(10-10)-oriented Ru3Ir surface in P63/mmc, 9.3 Å slab by r²SCAN -> work function 5.05 eV
Pb2SnSe2Te in P-3m1, Cl substituting for Te, 1 in 4 by HSE06 -> calculated gap between filled and empty levels 0.000 eV
(001)-oriented Nb6Mo5Al surface in Immm, 6.8 Å slab by PBEsol -> work function 4.89 eV
CdZn6Te7 in R3m by mBEEF -> calculated widest gap near the Fermi level 1.366 eV, calculated gap between filled and empty levels 1.366 eV
(100)-oriented ordered In0.5Al0.5As0.5Sb0.5 surface in Pmmn, 22.5 Å slab by HSE06 -> calculated band gap 0.00 eV
(110)-oriented Hf3MnIr2 surface in P4/mmm, 9.2 Å slab by HSE03 -> calculated band gap 0.00 eV
(001)-oriented LiScSi2O6 pyroxene surface in C2/c, 10.1 Å slab by r2SCAN+D3(BJ) -> electron affinity 2.83 eV
In3AlNP3 in R3m, neutral P vacancy (site 2 of 6), 48-atom cell, from the pure elements by PBEsol -> formation energy 3.44 eV
Ca3Al3Si2TaO14 in P321, Cd substituting for Al, 1 in 9 by optB88-vdW (remark: doubtful: it includes the strain energy of another functional's geometry) -> substitution energy 7.93 eV
BaAgHgGa3 in P63/mmc by r²SCAN -> density of states within about 0.4 eV of the Fermi level 0.340 states/eV per atom, shear modulus (Hill average) 25.35 GPa, Young's modulus (Hill average) 65.91 GPa, highest zone-centre vibration of the computed cell 185.4 cm⁻¹, Poisson's ratio (Hill average) 0.300, longitudinal speed of sound in a polycrystal 3.328 km/s
Ga4N3As in Pm, V_Ga (q = 0) defect (site 7 of 8), 32-atom host supercell by r²SCAN -> density of states within about 0.4 eV of the Fermi level 0.092 states/eV per atom
ordered BeSn0.5Si0.5P2 in I-4 by PBEsol -> lowest optical phonon at the zone centre (negative if imaginary) 127.5 cm⁻¹
BaIn6Al2 in P4/mmm by MS-B86bl -> density of states within about 0.4 eV of the Fermi level 0.514 states/eV per atom
Pt2Au, film with its surfaces parallel to the (0001) planes, t_film ≈ 14 Å, surface ∥ parent {111}_cubic, outermost Pt → Pd by HLE17 -> work function 5.82 eV
CoO8Cl2 in R-3 by HSE06 -> largest spin moment on one atom 2.720 μB
(100)-oriented HfSe surface in I41md, 7.0 Å slab by HSE06 -> calculated band gap 0.00 eV
PdGeBi in C2/m by MACE-MPA-0 (machine-learned potential) -> formation energy -0.22 eV/atom
Ca4AuAg2In in R-3m, Cd_Au defect, substitution level 1/4 by r²SCAN -> density of states within about 0.4 eV of the Fermi level 0.549 states/eV per atom
tellurium(VI) oxide in R-3c, Si_Te defect, substitution level 1/8 by DD-RSH-CAM (remark: doubtful) -> calculated widest gap near the Fermi level 1.960 eV, calculated gap between filled and empty levels 1.960 eV; vs measured: undoped TeO3 (R-3c): band gap 3.1 eV (reanalysis of a published diffuse reflectance spectrum)
3R-WS2 in R3m by r2SCAN+D3(BJ) -> shear modulus (Hill average) 43.86 GPa, Young's modulus (Hill average) 106.8 GPa, elastic constant C11 258.9 GPa, elastic constant C12 60.54 GPa, elastic constant C13 13.17 GPa, elastic constant C33 50.97 GPa; vs measured: WS2 (P63/mmc): Young's modulus 302.4 GPa (monolayer)
RuCo4Ag3 in P1 by r²SCAN (remark: doubtful: it relaxed to a cell whose proportions differ from the given one's by over 8%) -> volume 13.9 Å³/atom
Mg12PtIn3 in P4/mmm, Hg_In defect (site 2 of 2), substitution level 1/6 by HSE06 (remark: doubtful: it includes the strain energy of another functional's geometry) -> substitution energy -0.24 eV
Hf4Ni4Bi3Sb in Fmm2 by r²SCAN (remark: doubtful: it includes the strain energy of another functional's geometry) -> energy of mixing from HfNiBi and HfNiSb in the Pmma structure -2.121 meV/atom
A15 Nb3Pt, Ru_Pt defect, x_Ru = 12.5% by SOGGA -> density of states within about 0.4 eV of the Fermi level 1.035 states/eV per atom
(100)-oriented SrGaAlSe4 surface in P4/nbm, 15.3 Å slab by r²SCAN -> calculated smallest direct gap 2.546 eV
Ca2Au9Sn in C2/m, Cd_Au defect (6-fold site), substitution level 1/27 by OFR2 (remark: doubtful: the cells may differ in a second way, such as a distortion that only some of them made, so their differences needn't come from the stated change) -> density of states within about 0.4 eV of the Fermi level 0.357 states/eV per atom
Au2Sn in I4/mmm, (110) surface, 13.1 Å film by HSE06 -> work function 4.57 eV
Zn4SeS3 in Cm by PET-OMat-S (machine-learned potential) -> bulk modulus 64 GPa
ScNbBi in Fmmm by PBEsol -> volume 21.6 Å³/atom
Li2TlAsI6, film with its surfaces parallel to the (11-20) planes, film thickness ~11 Å, plane indexed on the ordered lattice, Cl replacing the outermost I atoms by PBEsol -> mean distance to the nearest neighbour 2.689 Å, height between the outermost atoms 9.376 Å, distance from a replaced site to the nearest atom of the rest of the film 2.295 Å
Sc2Te in I4/mmm by vdW-DF-cx -> density of states within about 0.4 eV of the Fermi level 0.952 states/eV per atom
(010)-oriented Rb2SrSn2Se4 surface in C2/m, 6.3 Å slab by r2SCAN+D3(BJ)-ATM -> calculated smallest direct gap 1.961 eV